| crystal | space group | system | method | remark | result | experimental value |
|---|---|---|---|---|---|---|
| intermetallic NbRuPtTi | P4mm | - | PBEsol | doubtful | density of states within about 0.2 eV of the Fermi energy 0.483 states/eV per atom | - |
| MgO | Fm-3m | -0.8% uniaxial strain along [001] | LAK | - | hole conductivity effective mass (directional harmonic mean) 0.916 m_0; E_strained − E_unstrained 0.585 meV atom⁻¹; applied uniaxial stress (σ > 0 for tension) -2.267 GPa | - |
| rock-salt zirconium carbide | Fm-3m | - | LAK | - | density of states within about 0.4 eV of the Fermi energy 0.125 states/eV per atom | - |
| TlInS2 (thallium indium disulfide) | I4/mcm | - | PBEsol | without LO-TO splitting | highest-frequency Γ mode without LO–TO splitting 330 cm^-1 | - |
| NbRuSi | F-43m | on the lattice of VRuSi | LDA | - | density of states within about 0.2 eV of the Fermi energy 1.011 states/eV per atom; average Fermi velocity 3.791 10⁵ m/s | - |
| NiB (nickel monoboride) | Cmcm | +3% biaxial strain in the (001) plane, other dimensions held | PET-MAD-S 1.6 (machine-learned potential) | - | E_strained − E_unstrained 24.25 meV atom⁻¹; mean in-plane normal stress in the tension-positive convention 15.37 GPa | - |
| Sc2ZnCd | Fm-3m | - | PET-OMAD-S (machine-learned potential) | - | volume per atom 19.7 Å^3/atom | - |
| BN (boron nitride) | Fmm2 | - | rev-vdW-DF2 | - | volume per atom 9.0 Å^3/atom | BN (F-43m): volume = 5.91 Å³/atom (diffraction) |
| gamma-vanadium dihydride | Fm-3m | -1% biaxial strain in the (001) plane | PBE | - | density of states within about 0.2 eV of the Fermi energy 0.478 states/eV per atom; average Fermi velocity 3.402 10⁵ m/s; direction-averaged Drude plasma frequency 5.028 eV; intraband plasma energy for polarisation parallel to the basal plane 4.970 eV; unscreened plasma frequency along c 5.143 eV; directionally averaged resistivity–mean free path product 7.167 10⁻¹⁶ Ω m² | - |
| Ge3Si | P3m1 | -3% biaxial strain in the (0001) plane | rSCAN | - | E_strained − E_unstrained 26.89 meV atom⁻¹; mean in-plane normal stress in the tension-positive convention -6.916 GPa | - |
| MgZnO2 | P-6m2 | - | r²SCAN+D3(BJ) | - | hole conductivity effective mass (directional harmonic mean) 1.020 m_0 | - |
| lutetium titanium nitride (LuTiN2) | P4/mmm | - | PBE | - | density of states within about 0.4 eV of the Fermi energy 0.323 states/eV per atom; E_mix (ref. LuN and TiN, both Fm-3m) 158.0 meV atom⁻¹ | - |
| Zr2NbCN2 | P-3m1 | - | PBEsol | - | ρλ figure of merit for basal-plane transport 9.861 10⁻¹⁶ Ω m²; ρλ along the c-axis 11.79 10⁻¹⁶ Ω m²; ν_VRH 0.241; aggregate compressional wave velocity VP 8.245 km/s; transverse elastic wave velocity in the polycrystal 4.818 km/s; Debye temperature (elastic) 702.2 K | - |
| GaBP2 | P-4m2 | - | LDA | - | volume per atom 15.4 Å^3/atom | - |
| rock-salt ZnS | Fm-3m | - | PBEsol | - | volume per atom 15.8 Å^3/atom | ZnS (8-layer polytype, P63mc): volume = 19.71 Å³/atom (diffraction) |
| rock-salt calcium selenide | - | - | PBEsol | - | compression modulus 52 GPa | bulk modulus = 51 GPa (equation of state) |
| LaIn3 | Pm-3m | - | PBEsol | - | electron-phonon coupling constant λ 0.475; conduction-electron mean free path at 300 K 8.358 nm | electron–phonon coupling constant = 0.44 (by McMillan's formula, from Tc and heat capacity) |
| AlBN2 | P-4m2 | +2% biaxial strain in the (110) plane | r2SCAN | - | hole conductivity effective mass (directional harmonic mean) 0.683 m_0; E_strained − E_unstrained 9.245 meV atom⁻¹; mean in-plane normal stress in the tension-positive convention 9.119 GPa | - |
| beryllium zinc sulfide (BeZnS2) | P-4m2 | - | MACE-MPA-0 (machine-learned potential) | - | compression modulus 80 GPa | - |
| intermetallic TaW2Nb | F-43m | on the lattice of TaW2Mo | r2SCAN | - | density of states within about 0.2 eV of the Fermi energy 0.644 states/eV per atom; average Fermi velocity 7.289 10⁵ m/s; direction-averaged Drude plasma frequency 8.191 eV; directionally averaged resistivity–mean free path product 6.331 10⁻¹⁶ Ω m² | - |
| hexagonal close-packed zinc | - | +1.2% biaxial strain in the (0001) plane | r2SCAN | doubtful: the average over energy may be far from the value at the Fermi level itself, and can even change the other way | density of states within about 0.2 eV of the Fermi energy 0.193 states/eV per atom | - |
| GaAl2BN4 | I-42m | - | PET-MAD-S 1.6 (machine-learned potential) | - | compression modulus 224 GPa | - |
| rock-salt barium sulfide | - | +2% biaxial strain in the (001) plane, other dimensions held | PBEsol | doubtful | electron effective mass 0.43 m_0 | - |
| alpha-Ta2C | P-3m1 | at 6 GPa | PBEsol | - | compression modulus 298 GPa | - |